{"formula": "monoclinic Ag5TiS4", "sg": "P2_1/c, No. 14", "xc": "r2SCAN+rVV10", "average volume per atom [Å³ per atom]": 19.2}
{"formula": "orthorhombic LiTi2O4", "sg": "Imma, No. 74", "experimental value": "LiTi2O4 (Fd-3m): volume = 10.55 Å³/atom (diffraction)", "xc": "r2SCAN+U", "average volume per atom [Å³ per atom]": 10.8}
{"formula": "tetragonal GeS2", "sg": "I-4, No. 82", "experimental value": "GeS2 (I-42d): volume = 22.88 Å³/atom (diffraction)", "xc": "r2SCAN+rVV10", "average volume per atom [Å³ per atom]": 33.1}
{"formula": "triclinic Ru2WO7", "sg": "P-1, No. 2", "xc": "r2SCAN+rVV10", "average volume per atom [Å³ per atom]": 10.9}